First-principles data

Compound & Symmetry & System & Theory & Remark & Magnetic moment [μB/atom] & expt. \\
\hline
Sr3Mg2CoO6 & C2 & - & rev-vdW-DF2 & - & 0.25 & - \\
LaGdY2Bi2 & C2/m & - & r²SCAN & - & 1.54 & - \\
KGdPo2 & P63/mmc & - & SCAN+rVV10 & - & 1.75 & - \\
MnFe2Al3 & P4/mmm & - & HSE & doubtful: the run may have ended in a false, metastable or unconverged electronic or spin state & 0.62 & - \\
Fe2BiSbO8 & Immm & under uniaxial strain of +0.8% in the [100] direction & GGA-PBEsol & - & 0.00 & - \\
EuIn2O4I & P4/mmm & - & LDA+U+SOC & - & 0.74 & - \\
Sc3Co2Ni & P4/mmm & - & rVV10 & - & 0.14 & - \\
FeIr2Rh & I-4m2 & - & r²SCAN & - & 0.91 & - \\
Ni2SiO4 spinel & - & - & TPSS & - & 0.57 & - \\
Sc3Co6Cd2In & C2/m & - & rev-vdW-DF2 & - & 0.05 & - \\
TiWCrC3 & P3m1 & - & WC & - & 0.30 & - \\
GdY3Ir6Ga2 & R3m & - & GGA-PBEsol & - & 0.58 & - \\
Mn2CoPt & P4/mmm & - & MGGAC & - & 2.36 & - \\
ScCoMnGe2 & F222 & - & GGA-PBEsol & - & 0.58 & - \\
Fe2NiGa inverse Heusler alloy & - & at the lattice parameters of Fe2NiSi & optB88-vdW & - & 1.17 & unstrained Fe2NiGa (inverse Heusler, Hg2CuTi type, F-43m): saturation moment per atom = 1.222 μB (SQUID magnetometry) \\
Mg3MnFe2Pt6 & Cmmm & - & BEEF-vdW & not the ground state & 0.94 & - \\